DFT-PBEsol predicts that MgZr4Co5 [P4/mmm] (keeping the MgTi4Co5 lattice) has a mean nearest-neighbor separation of 2.540 Å and an average Zr-site bond length (8 nearest neighbors) of 2.563 Å.
DFT (LDA) gives CrPt [Pmma] a magnetization M of 0.00 Bohr magnetons per atom.
DFT-PBEsol gives V2GaB [P63/mmc] a bulk modulus B_0 of 171 GPa.
PET-OMat-S (machine-learned potential) predicts that Zn2Ni12CuAg [Cmmm] (under biaxial strain of -2.25% in the (001) plane) has a strain-induced change in total energy of 10.66 meV atom⁻¹ and an average in-plane stress (tensile positive) of -6.571 GPa.
MACE-MPA-0+D3(BJ) (machine-learned potential) predicts that La2ScAlO6 [I4/m] (remark: without LO-TO splitting) has a top zone-centre optical mode of 719 cm-1.
PET-OMat-S (machine-learned potential) predicts that ZnZr3C2 [P63/mmc] has an E_form of -0.72 eV per atom.
HISS predicts that Zr3TaNb8 [R3m] has an electronic DOS in a window of about ±0.4 eV centered on the Fermi energy of 1.348 states/eV per atom.
r²SCAN+rVV10 gives VSTe [P2/m] a ρ of 5.374 g/cm^3, a mean nearest-neighbor separation of 2.474 Å, a length of lattice vector a of 5.992 Å, a b-axis length of 3.350 Å, a lattice parameter c of 6.524 Å and a conventional unit-cell parameter β of 96.46 degrees.
vdW-DF-C09 predicts that BaCaHf2O6 [Amm2] has an effective mass of electrons of 0.65 m_0.
PET-MAD-S 1.6 (machine-learned potential) gives RbNa2Bi [Pmmn] (remark: doubtful: it relaxed to a cell whose proportions differ from the given one's by over 8%) a bulk modulus B_0 of 11 GPa.
BEEF-vdW gives ScMnCl5 [C2/c] (spins up-down-up-down) a largest atomic spin magnetic moment of 4.413 μB and an energy difference ΔE with respect to the FM-initialised solution of -2.376 meV per Mn atom.
HSEsol gives RbAlPH [P63mc] a calculated bandgap energy of 2.85 eV.
DFT-r2SCAN predicts that Mo4Ru3Al [Pmmm] has a ρ of 9.952 g/cm^3, a mean nearest-neighbor separation of 2.646 Å, a length of lattice vector a of 2.823 Å, a b-axis length of 4.610 Å, a lattice parameter c of 9.153 Å and a mean first-shell distance at the Mo site of 2.841 Å.
DFT-HSE06 predicts that TiNbSn2As2 [P4mm] (under biaxial strain of +4.5% in the (001) plane) has an electronic DOS in a window of about ±0.2 eV centered on the Fermi energy of 0.314 states/eV per atom, a strain-induced change in total energy of 61.51 meV atom⁻¹ and an average in-plane stress (tensile positive) of 9.991 GPa.
HSE06+D3 predicts that HgF (mercury(I) fluoride) [I4/mmm] has a mean atomic volume of 19.2 Å3/atom. Experimentally, it has a volume of 18.25 Å³/atom (diffraction).
DFT-PBEsol predicts that TiTa2NiAl8 [Pmm2] has an electronic DOS in a window of about ±0.4 eV centered on the Fermi energy of 0.491 states/eV per atom.
DFT-PBEsol predicts that güggenite (MgCu2O3) has a mean atomic volume of 9.9 Å3/atom. In the lab, it shows a volume of 9.94 Å³/atom (diffraction).
DFT-r2SCAN predicts that V2Fe3Pt3 [Pmmm] (remark: doubtful) has a magnetization M of 0.47 Bohr magnetons per atom.
DFT-PBEsol predicts that ZrV2Se4 [Cm] has an E_form of -0.95 eV per atom.
DFT-PBEsol gives HfPd7 [Fm-3m] (at p = 6 GPa) a mean atomic volume of 14.6 Å3/atom.
DFT-PBEsol gives LiICl2 [P63/mmc] a mean atomic volume of 26.4 Å3/atom.
DFT-r2SCAN predicts that CrPd3 [I4/mmm] (under biaxial strain of -1.6% in the (001) plane) (remark: doubtful) has a strain-induced change in total energy of 3.644 meV atom⁻¹ and an average in-plane stress (tensile positive) of -2.610 GPa.
DFT-HSE06 gives NbW5Mo [Fmm2] (+0.75% biaxial strain in the (001) plane) a mean atomic volume of 16.1 Å3/atom.
DFT-PBEsol predicts that Mn2FeRh2CoAl2 [P-4m2] has a magnetization M of 0.88 Bohr magnetons per atom.